MnPtNi6 (P4/mmm) / PET-OMat-S (machine-learned potential) / shear modulus (Hill average): 85.02 GPa / Young's modulus (Hill average): 220.9 GPa / elastic constant C11: 251.3 GPa / elastic constant C12: 154.6 GPa / elastic constant C13: 146.5 GPa / elastic constant C33: 250.6 GPa
Mn$_{2}$FeGe (Ama2), -4.5% uniaxial strain along [001], other dimensions held / DFT (PBE) / density of states within about 0.2 eV of the Fermi level: 0.752 states/eV per atom / spin polarisation near the Fermi level: 6.58 % / largest spin moment on one atom: 1.674 μB / uniaxial stress, positive in tension: -17.98 GPa
TaV$_{2}$MoO$_{6}$ (R3), +0.5% uniaxial strain along [0001] / DFT (PBE) / volume: 11 Å³ per atom
CsP$_{4}$F$_{13}$ (I$\bar{4}$), on the lattice of CsAs4F13 / PBE+D3(BJ) / theoretical smallest direct gap: 4.923 eV
VPtS$_{4}$ (P2/m) / LDA (VWN) / net magnetic moment: 0.2 μB per atom
ordered Mg$_{0.5}$Zn$_{0.5}$ (Pm$\bar{3}$m), at 2.5 GPa / DFT-LDA / density of states within about 0.2 eV of the Fermi level: 0.310 states/eV per atom / mean Fermi velocity: 12.96 10⁵ m/s
Cd$_{3}$PSb (Cmme) / DFT (PBE) / volume: 28 Å³ per atom
Ga$_{2}$AlSb$_{3}$ (P3m1) / DFT (PBEsol) / volume: 29 Å³ per atom
GeSi5C5Sn (P3m1), +0.5% biaxial strain in the (0001) plane / DFT (PBE) / density of states within about 0.4 eV of the Fermi level: 0.117 states/eV per atom / energy relative to the unstrained cell: 0.599 meV/atom / mean in-plane stress, positive in tension: 1.346 GPa
Hf2ZrNbO8 (Pmm2), +1.2% uniaxial strain along [001] / MACE-MPA-0 (machine-learned potential) / energy relative to the unstrained cell: 1.404 meV/atom / uniaxial stress, positive in tension: 3.246 GPa
ordered Ta$_{0.5}$Nb$_{0.5}$WSe$_{4}$ (P$\bar{6}$m2) / rev-vdW-DF2 / lattice constant a: 3.375 Å / lattice constant c: 25.98 Å / density: 8.250 g/cm³ / mean distance to the nearest neighbour: 2.574 Å
mercury oxide (P3$_{2}$21), -0.75% uniaxial strain along [1-100] / PBE+D3 / theoretical band gap: 0.6 eV [expt.: unstrained HgO (montroydite, Pnma): band gap = 1.9 eV]
KTlAl$_{2}$Cl$_{8}$ (Cmmm) / vdW-DF-cx / lowest optical phonon at the zone centre (negative if imaginary): -68.67 cm⁻¹
MgZn$_{2}$O$_{3}$ (Cc), -1.5% uniaxial strain along [001] / DFT (PBEsol) / theoretical smallest direct gap: 1.521 eV [expt.: MgZn2O3 (alloy, P63mc): band gap = 3.99 eV (film, optical transmission)]
wurtzite indium monoarsenide / r2SCAN meta-GGA / elastic constant C44: 23.29 GPa / Poisson's ratio (Hill average): 0.288 / Vickers hardness (empirical estimate): 4.274 GPa / longitudinal speed of sound in a polycrystal: 4.148 km/s / transverse speed of sound in a polycrystal: 2.263 km/s / elastic Debye temperature: 246.0 K [expt.: InAs (F-43m): Poisson's ratio = 0.3, longitudinal speed of sound = 4.35 km/s, transverse speed of sound = 2.35 km/s; InAs (sphalerite, F-43m): microindentation hardness = 330 kgf/mm², Debye temperature = 249 K (0 K)]
Pb2SnZrO6 (P4/mmm) / WC / hole mass (harmonic mean over directions): 1.628 m_e
ordered Cd$_{0.5}$Mg$_{0.5}$S$_{0.5}$Se$_{0.5}$ (P3m1), +1.5% biaxial strain in the (0001) plane, other dimensions held / WC / theoretical smallest direct gap: 1.395 eV
Sr2ZnMoO6 (Fm-3m), -2% uniaxial strain along [001] / CHGNet 0.3.0+D3(BJ) (machine-learned potential) / energy relative to the unstrained cell: 1.995 meV/atom / uniaxial stress, positive in tension: -2.525 GPa
CaNaO2 (P4/mmm) / DFT (PBEsol) / density of states within about 0.2 eV of the Fermi level: 1.592 states/eV per atom / mean Fermi velocity: 1.024 10⁵ m/s / shear modulus (Hill average): 34.70 GPa / Young's modulus (Hill average): 91.23 GPa / elastic constant C11: 131.6 GPa / elastic constant C12: 74.63 GPa
Cs$_{2}$LiLuCl$_{6}$ (R$\bar{3}$m) / r²SCAN+rVV10 (remark: doubtful: it includes the strain energy of another functional's geometry) / formation energy: -2.5 eV per atom
V$_{6}$CoNi (Pm$\bar{3}$), +2% uniaxial strain along [001] / DFT (PBEsol) / theoretical band gap: 0.0 eV
MnGaS$_{2}$I (P2/m) / DFT (PBEsol) / net magnetic moment: 0.0 μB per atom
CdZn3Se2Te2 (Pm), -2.4% biaxial strain in the (001) plane / Stillinger-Weber (force field) / energy relative to the unstrained cell: 11.51 meV/atom / mean in-plane stress, positive in tension: -2.974 GPa
GeSi$_{5}$ (P3m1) / GFN1-xTB (tight binding) / volume: 22 Å³ per atom
aluminium nitride (P6$_{3}$/mmc), started as NiAs type / DFT (PBE) (remark: without LO-TO splitting) / highest zone-center phonon frequency: 777 cm⁻¹ [expt.: AlN (F-43m): highest zone-centre phonon = 646 cm⁻¹ (film, infrared spectroscopic ellipsometry)]
In$_{3}$Sb$_{2}$As (C222$_{1}$) / DFT-LDA / formation energy: -0.1 eV per atom
La$_{2}$Zn$_{17}$ (R$\bar{3}$m) / DFT-LDA / density of states within about 0.4 eV of the Fermi level: 0.261 states/eV per atom
orthorhombic Ni$_{4}$B$_{3}$, -0.8% biaxial strain in the (010) plane / PET-OMAD-S (machine-learned potential) / volume: 8 Å³ per atom [expt.: unstrained Ni4B3 (Pnma): volume = 8.36 Å³/atom (diffraction)]
CdZn$_{5}$S$_{3}$Se$_{3}$ (Cm), +1.5% biaxial strain in the (100) plane / PET-OMat-S (machine-learned potential) / volume: 23 Å³ per atom
ordered Ga$_{0.5}$Al$_{1.5}$O$_{3}$ (R3), +0.75% biaxial strain in the (0001) plane / DFT-LDA / lowest optical phonon at the zone centre (negative if imaginary): 219.8 cm⁻¹
WCu$_{5}$ (P6$_{3}$22) / r2SCAN meta-GGA / formation energy: 0.4 eV per atom
In3Al3PAs5 (P3m1), -3% biaxial strain in the (0001) plane / DFT-LDA / hole mass (harmonic mean over directions): 0.138 m_e / energy relative to the unstrained cell: 20.89 meV/atom / mean in-plane stress, positive in tension: -4.699 GPa